First-principles data

We ran PET-OMAD-S (machine-learned potential) on InSb (P4/mmm) (remark: doubtful: the cell and its end members may not have kept one structure) and found that its energy of mixing from In and Sb in the I4/mmm structure is -34.66 meV/atom.

Experiment gives AlF3 (R-3c) a = 4.925, c = 12.448 Å (diffraction). We ran PBEsol on alpha-AlF3 (R-3c) and found that its lattice constant a is 4.941 Å and its lattice constant c is 12.58 Å.

When the (100) TiGeO4 surface (Imm2) (7.4 Å film) is calculated with PBEsol, the mean distance to the nearest neighbour is 1.735 Å, the distance between the film's outermost nuclei is 5.932 Å and the shortest distance between two atoms is 1.717 Å.

We ran r2SCAN on InSn (P4/mmm) and found that its density of states within about 0.2 eV of the Fermi level is 0.471 states/eV per atom and its mean Fermi velocity is 11.48 10⁵ m/s.

We ran PBE on S_N in Hf4C3N (Cmmm) (1 in 4) and found that its density of states within about 0.4 eV of the Fermi level is 0.192 states/eV per atom.

When HfZrPt2Ge2 (P-4m2) is calculated with HSEsol, the computed band gap is 1.6 eV.

When Cd_Al (site 1 of 2) in ordered In0.5Ga0.5AlO3 (R3) (1 in 8) is calculated with PBE, the lattice constant a is 5.114 Å, the lattice constant c is 13.76 Å, the mean distance from the doped site to its 6 nearest neighbours is 2.218 Å and the change in volume per atom is 2.642 %.

When Sn substituting for Mo (site 1 of 2) in MoSSe (P-1) (1 in 8) is calculated with PBE+D3(BJ), the lattice constant a is 3.284 Å, the lattice constant b is 5.682 Å, the lattice constant c is 12.74 Å, the mean distance from the doped site to its 6 nearest neighbours is 2.600 Å and the change in volume per atom is 3.585 %.

We ran r2SCAN+SOC on Li4Ag2PbBi (R3m) and found that its density of states within about 0.2 eV of the Fermi level is 0.178 states/eV per atom.

We ran rev-vdW-DF2 on the (001) FeB-type TiSi surface (Pnma) (7.4 Å film) (remark: doubtful: it includes the strain energy of another functional's geometry) and found that its surface energy is 2.7 J/m2.

When Hg7S2Te5 (Cm) is calculated with HSE03 (remark: doubtful: the step to a band edge, which was taken from another method's bands, may not hold here), the computed band gap is 0.0 eV.

We ran HSE06@PBE on the (11-20) surface of MgZnSe2 (P3m1) (8.3 Å film) and found that its ionization energy is 6.6 eV.

We ran PBEsol on TiSnS4 (Imma) and found that its volume is 21 Å³/atom.

When In4Se3S (Pmn21) is calculated with RPBE+D3, the computed smallest direct gap is 0.596 eV.

We ran PBEsol on the (110) MnZn surface (Pm-3m) (10.4 Å film) and found that its density of states within about 0.2 eV of the Fermi level is 0.778 states/eV per atom, its spin polarisation near the Fermi level is -54.49 % and its largest spin moment on one atom is 3.307 μB.

When SiGeC2 (P-4m2) is calculated with HSE06@PBE, the computed band gap is 2.3 eV.

We ran r2SCAN+rVV10 on a sheet of AsSbI6 (R3) (2 layers) and found that its electron affinity is 4.0 eV.

When PdNiGeSi (Pmc21) is calculated with LDA, the lattice constant a is 3.416 Å, the lattice constant b is 5.906 Å, the lattice constant c is 5.379 Å, the density is 8.135 g/cm³, the mean distance to the nearest neighbour is 2.335 Å and the shortest distance between two atoms is 2.318 Å.

When Sc3Al2N5 (Immm) is calculated with PBE, the lattice constant a is 3.069 Å, the lattice constant b is 4.425 Å, the lattice constant c is 15.34 Å, the density is 4.127 g/cm³, the mean distance to the nearest neighbour is 2.135 Å and the shortest distance between two atoms is 2.095 Å.

As measured, GaP (P63mc) has a band gap of 2.19 eV (nanostructure, film, 10 K, photoluminescence excitation). When the (11-20) surface of wurtzite GaP (P63mc) (3.8 Å film) is calculated with WC, the computed smallest direct gap is 1.986 eV.

When V_Rb (q = 0) (next to 4 F and 2 H) in ordered Rb1.5K0.5HF (I4/mmm) (32-atom cell) is calculated with r2SCAN (remark: doubtful: the moment doesn't fit the electron count, so bands are partly filled on this k-mesh), the net spin moment of the cell is 0.852 μB and the largest spin moment on one atom is 0.175 μB.

We ran PBE on LiPd2Cu (Fm-3m) and found that its volume is 14 Å³/atom.

When Al substituting for Sn in SnSi7 (P3m1) (1 in 4) is calculated with GFN1-xTB (tight binding), the density of states within about 0.4 eV of the Fermi level is 0.134 states/eV per atom.

We ran PBEsol on VReSi4 (C2/m) and found that its density of states within about 0.2 eV of the Fermi level is 0.149 states/eV per atom.

We ran PBEsol on V_Ba (q = 0) in a sheet of BaSnF4 (24-atom cell) (remark: doubtful) and found that its computed widest gap near the Fermi level is 2.468 eV.

When O substituting for N in TaMoN2 (P63/mmc) (6.25% O) is calculated with r2SCAN+rVV10 (remark: doubtful: the cells may differ in a second way, such as a distortion that only some of them made, so their differences needn't come from the stated change), the density of states within about 0.4 eV of the Fermi level is 0.233 states/eV per atom.

When the (100) AgCuAs2S2 surface (Pmn21) (5.8 Å film) is calculated with PBE, the surface energy is 0.3 J/m2.

We ran r2SCAN on TiNbO4 (I-4m2) and found that its net moment is 0.1 μB/atom.

We ran MACE-MPA-0 (machine-learned potential) on Ta3Se4 (C2/m) and found that its volume is 20 Å³/atom.

We ran r2SCAN on In_Al (q = 0) in ordered In0.5GaAl0.5O3 (R3) (40-atom cell, from the pure elements) and found that its defect formation energy is 4.3 eV.

We ran r2SCAN+D3(BJ) on ordered Hf0.25Zr0.5Ti0.25Se2 (P2/m) and found that its volume is 25 Å³/atom.

When NiCu2Au (P2/m) is calculated with PBEsol (remark: doubtful: the average over energy may be far from the value at the Fermi level itself, and can even change the other way), the density of states within about 0.4 eV of the Fermi level is 0.596 states/eV per atom.